coesite (SiO2) (C2/c), +2% biaxial strain in the (100) plane by GW (G₀W₀@r2SCAN) -> calculated lowest direct band-gap energy E$_{dir}$ 8.877 eV, median optical excitation energy 16.97 eV [experiment: unstrained SiO2 (P42/mnm): optical gap 8.75 eV (single crystal, 290 K, optical absorption threshold)]
Ni$_{3}$Fe$_{3}$Cu$_{2}$ (Cmmm) by EAM (force field) -> cell volume per atom 11.5 Å³ per atom
Hg$_{2}$Cd$_{3}$Te$_{5}$ (R3m), -1% equibiaxial strain in (11-20) by HSE06 -> unit-cell parameter c 56.23 Å, theoretical density 6.542 g cm⁻³, ⟨d$_{NN}$⟩ 2.827 Å, minimum first-shell distance around Cd 2.825 Å, longest Cd–X distance (X = first-shell neighbor) 2.834 Å, (11-20) out-of-plane strain 0.858 %
GeSeS (P-4m2) by r2SCAN+D3(BJ) (remark: doubtful: the cell is unstable against strain in DFT) -> isotropic shear modulus μ (Hill approximation) 17.82 GPa, VRH-averaged elastic modulus E 45.28 GPa, elastic stiffness coefficient c$_{11}$ 140.5 GPa, elastic stiffness coefficient c$_{12}$ -0.99 GPa, elastic stiffness coefficient c$_{13}$ 13.68 GPa, elastic stiffness coefficient c$_{33}$ 28.75 GPa
PbMn$_{5}$S$_{6}$ (P3m1) by LDA -> DOS within ~0.4 eV of E$_{F}$ 0.472 states/eV per atom, electron spin polarization in an energy window around E$_{F}$ -23.98 %, largest on-site spin moment 4.647 Bohr magnetons
TiMnO$_{4}$ (P2$_{1}$/c) by PBEsol+DMFT -> long-time d-shell moment in the paramagnet (maximum over sites) 2.936 Bohr magnetons, instantaneous d-shell moment (maximum over sites) 3.140 Bohr magnetons
Mn$_{5}$CuBi$_{3}$ (P6$_{3}$/mcm) by PBE -> calculated E$_{CBM}$ − E$_{VBM}$ over the mesh k-points only (may exceed the true E$_{g}$, taken as 0 if below 0.1 eV) 0.00 eV
Fe$_{3}$Ir$_{2}$PdNi$_{6}$ (Pmm2), +2.4% equibiaxial strain in (001) by SevenNet-l3i5 (machine-learned potential) -> E(ε) − E(0) 9.129 meV atom⁻¹, average in-plane normal stress (+ tensile, − compressive) 4.746 GPa
LaLuAl2O6 (P4/mmm) by PBEsol (remark: doubtful) -> directional harmonic mean hole mass ⟨1/m$_{h}$*⟩⁻¹ 0.843 m_0
ScIrCoGe (F-43m) by WC -> DOS within ~0.2 eV of E$_{F}$ 0.338 states/eV per atom, average Fermi velocity 4.338 10⁵ m/s, electron spin polarization in an energy window around E$_{F}$ 87.94 %, largest on-site spin moment 0.994 Bohr magnetons
elemental nitrogen (P6$_{3}$/mmc), -1% equibiaxial strain in (0001) by HSE06+D3 -> average electron effective mass 1.54 m_0
TiMoTaC$_{3}$ (C2/c) by LDA -> DOS within ~0.4 eV of E$_{F}$ 0.401 states/eV per atom
Ba2Au6SiGe (P4mm), at 8 GPa by PET-OMat-S (machine-learned potential) -> cell volume per atom 21.5 Å³ per atom
Al$_{2}$SSe$_{2}$ (I4$_{1}$md), pressurized to 2 GPa by MACE-MPA-0+D3(BJ) (machine-learned potential) -> cell volume per atom 24.7 Å³ per atom
pyrite-type GeN$_{2}$, -2% uniaxial deformation along [111] by PBEsol -> cell volume per atom 8.4 Å³ per atom
RuRh$_{8}$ (I4/mmm), +1% equibiaxial strain in (001) by GFN1-xTB (tight binding) -> cell volume per atom 14.4 Å³ per atom
Ta$_{2}$Al$_{3}$Ti$_{2}$ (R-3m) by EAM (force field) -> cell volume per atom 18.2 Å³ per atom
Mg$_{4}$STe$_{3}$ (P3m1) by GAM -> directional harmonic mean hole mass ⟨1/m$_{h}$*⟩⁻¹ 0.525 m_0, isotropic shear modulus μ (Hill approximation) 14.25 GPa, VRH-averaged elastic modulus E 37.51 GPa, elastic stiffness coefficient c$_{11}$ 53.24 GPa, elastic stiffness coefficient c$_{12}$ 25.76 GPa
CdHgZn$_{4}$Te$_{6}$ (P3m1) by Stillinger-Weber (force field) -> lowest ω$_{opt}$(Γ) (< 0 if imaginary) 23.55 1/cm
In$_{7}$P$_{4}$As$_{3}$ (R3m), R3m ordering, 29% unlike pairs by HSE06 -> calculated band gap 0.87 eV
R-phase NiTi (P-3), strained +1.12% in shear between [0001] and [1-100] by optPBE-vdW -> DOS within ~0.4 eV of E$_{F}$ 1.221 states/eV per atom
Ta (Fd-3m) by PBEsol -> cell volume per atom 18.3 Å³ per atom [experiment: Ta (P-421m): volume 18.41 Å³/atom (diffraction)]
YbMnIn$_{5}$ (P4/mmm) by LAK (remark: 4f moments left out) -> net magnetic moment μ 0.53 Bohr magnetons per atom
Ag$_{6}$SeO$_{6}$ (R-3) by HSE06 (remark: doubtful: it relaxed to a cell whose proportions differ from the given one's by over 8%) -> cell volume per atom 14.1 Å³ per atom